First-principles data

1. Al₄Fe₅Si [C2/m]: r²SCAN V/N 11.9 Å3/atom
2. Co3Si2 [P-3m1]: r²SCAN V/N 11.2 Å3/atom
3. AuInSe₂ [I4̄2m]: r²SCAN V/N 28.9 Å3/atom
4. scheelite-type thorium germanate: HSE06 V/N 12.7 Å3/atom; vs experimental value: ThGeO4 (I41/amd): volume 14.24 Å³/atom (diffraction)
5. Ho₃Se₂Te₂ [C2/m]: r2SCAN+rVV10 V/N 28.5 Å3/atom
6. titanium [P4₁32], without spin polarization: r²SCAN V/N 17.4 Å3/atom; vs experimental value: Ti (P63/mmc): volume 17.66 Å³/atom (diffraction)
7. Mg₂Rh₃Y [P3̄m1]: r²SCAN V/N 16.5 Å3/atom
8. kesterite copper zinc germanium sulfide: HSE06+D3 V/N 18.1 Å3/atom
9. H₃ISr₂ [P3̄m1]: r2SCAN+rVV10 V/N 19.5 Å3/atom
10. GaZr [Pnma]: r²SCAN V/N 19.2 Å3/atom; vs experimental value: GaZr (I41/amd): volume 19.20 Å³/atom (diffraction)
11. HfLa₂Se₅ [Pnma]: r2SCAN+rVV10 V/N 24.6 Å3/atom
12. Li₂Mo₃S₄ [P1]: r2SCAN+rVV10 V/N 16.2 Å3/atom
13. Cr₇IrNd₈O₂₄ [P1̄]: r2SCAN+U V/N 11.7 Å3/atom
14. BiCsHg₂ [Pnma]: r²SCAN V/N 44.9 Å3/atom
15. Nb4VNi4P4 [I4/m]: r²SCAN V/N 13.0 Å3/atom
16. SrGeSe2 [Pmc21]: r²SCAN V/N 26.4 Å3/atom
17. Ga₃O₇V [R3m]: HSE06 V/N 11.9 Å3/atom
18. Th3Au4Si4 [Immm]: r²SCAN V/N 20.8 Å3/atom
19. KInTe2 [I4/mcm]: HSE06+D3 V/N 31.7 Å3/atom; vs experimental value: volume 33.53 Å³/atom (diffraction)
20. CrGeS3 [R-3]: r2SCAN+rVV10 V/N 19.4 Å3/atom
21. LiYSc2Te4 [I4/mmm]: r2SCAN+rVV10 V/N 26.3 Å3/atom
22. CuO₆Ru₂ [P321]: r²SCAN V/N 10.0 Å3/atom
23. CoFeNi₃ [P4/mmm]: r²SCAN V/N 10.8 Å3/atom
24. Pt2InBi [P-6m2]: r²SCAN V/N 21.6 Å3/atom